SnNa2MgS4 in P-42m, no. 111 was studied in PBEsol (remark: without LO-TO splitting), where its top zone-centre optical mode equals 354 cm⁻¹.

Zr3CN2 in P63/mmc, no. 194 was studied in r²SCAN, where its volume per atom equals 12 Å³ per atom.

Zr3TiS6Se2 in R-3m, no. 166 was studied in LDA, where its calculated Eg equals 0.0 eV.

C5H9NSe3S in P1 was studied in optB86b-vdW, where its average electron effective mass equals 1.83 m₀.

Within PBEsol, MoGd2O6 in I-42m, no. 121 (12 GPa) is found to have a magnetic moment of 1.6 Bohr magnetons per atom.

Within PBEsol, Ca2Sr2SiGe in P-4m2 is found to have a C33 of 74.65 GPa, a C44 of 14.68 GPa, a ν (Hill average) of 0.256, a longitudinal sound velocity vl (polycrystalline) of 4.494 km/s, a transverse elastic wave velocity in the polycrystal of 2.576 km/s and a ΘD (elastic) of 265.6 K.

SrBiSbB2O7 in R3 was studied in r²SCAN, where its volume per atom equals 13 Å³ per atom.

Within PET-OMat-S (machine-learned potential), Re2LaB2 in I4/mmm, no. 139 is found to have a frequency of the lowest Γ-point optical mode (negative values denote imaginary frequencies) of 66.28 cm⁻¹.

Within r²SCAN, OsTeSe in P2/m is found to have a volume per atom of 21 Å³ per atom.

rock-salt gallium phosphide in Fm-3m, no. 225 was studied in MACE-MPA-0 (machine-learned potential), where its volume per atom equals 17 Å³ per atom. In the lab, GaP (F-43m) shows a volume of 20.24 Å³/atom (diffraction).

Within PBEsol, lanthana in Pnma, no. 62 (-0.5% isotropic strain within the (100) plane) is found to have a direction-averaged hole mass mh (harmonic mean) of 2.529 m₀, a strain energy of 0.534 meV atom⁻¹ and an average in-plane stress (tensile positive) of -0.954 GPa.

SnHgNa2Cl6 in R3, no. 146 was studied in evGW0@r2SCAN, where its calculated Eg equals 3.4 eV.